## CuGeSiP3 in Cc
r2SCAN+rVV10 results
modulus of rigidity (G): 62 GPa
modulus of elasticity in tension: 155 GPa

## Mn2Fe5Al in P4/mmm
r2SCAN results
modulus of rigidity (G): 77 GPa
modulus of elasticity in tension: 198 GPa

## beta-calcium nitride
r2SCAN results
modulus of rigidity (G): 41 GPa
modulus of elasticity in tension: 105 GPa

## Ga7Au4Y3 in C2/m
r2SCAN results
modulus of rigidity (G): 47 GPa
modulus of elasticity in tension: 122 GPa

## MnCo5Al4 in P4/mmm
r2SCAN results
modulus of rigidity (G): 123 GPa
modulus of elasticity in tension: 301 GPa

## Ti3CN2 in P-3m1
r2SCAN results
modulus of rigidity (G): 206 GPa
modulus of elasticity in tension: 499 GPa

## Sn4Fe in P4/mmm
r2SCAN results
modulus of rigidity (G): 37 GPa
modulus of elasticity in tension: 91 GPa

## SrNi4Cu8 in I4/mmm
r2SCAN results
modulus of rigidity (G): 52 GPa
modulus of elasticity in tension: 137 GPa

## Tb5As4S in I4/m
r2SCAN results
modulus of rigidity (G): 60 GPa
modulus of elasticity in tension: 146 GPa

## PdNi2Sc6 in Immm
r2SCAN results
modulus of rigidity (G): 27 GPa
modulus of elasticity in tension: 74 GPa

## MoGeSi in P3212
r2SCAN results
modulus of rigidity (G): 140 GPa
modulus of elasticity in tension: 340 GPa

## MoCsBr6 in R-3m
r2SCAN+U+rVV10 results
modulus of rigidity (G): 8 GPa
modulus of elasticity in tension: 20 GPa

## Al2MgTe2S2 in R-3m
r2SCAN+rVV10 results
modulus of rigidity (G): 19 GPa
modulus of elasticity in tension: 48 GPa

## rock-salt thorium monocarbide
r2SCAN results
modulus of rigidity (G): 78 GPa
modulus of elasticity in tension: 196 GPa

## delta-SnAu in P63/mmc
LDA results
modulus of rigidity (G): 26 GPa
modulus of elasticity in tension: 71 GPa
measured: Young's modulus = 71 GPa (resonance)

## Ti2MoIn in Fm-3m
r2SCAN results
modulus of rigidity (G): 42 GPa
modulus of elasticity in tension: 115 GPa

## SnMgAsP in I212121
r2SCAN results
modulus of rigidity (G): 27 GPa
modulus of elasticity in tension: 71 GPa

## Bi3Th2Ca in Immm
r2SCAN+rVV10 results
modulus of rigidity (G): 32 GPa
modulus of elasticity in tension: 82 GPa

## TaMg2N2 in P-3m1
r2SCAN+rVV10 results
modulus of rigidity (G): 83 GPa
modulus of elasticity in tension: 210 GPa

## TaW2 in Fmmm
r2SCAN results
modulus of rigidity (G): 111 GPa
modulus of elasticity in tension: 295 GPa

## molysite (ferric chloride)
r2SCAN+U+rVV10 results
modulus of rigidity (G): 12 GPa
modulus of elasticity in tension: 30 GPa

## NaCo2(SeO4)2(OH)·H2O in Cm
r2SCAN+rVV10 results
modulus of rigidity (G): 34 GPa
modulus of elasticity in tension: 87 GPa

## Al3MgLa in I4mm
r2SCAN results
modulus of rigidity (G): 28 GPa
modulus of elasticity in tension: 73 GPa

## VSBr in I-4m2
r2SCAN results
modulus of rigidity (G): 24 GPa
modulus of elasticity in tension: 59 GPa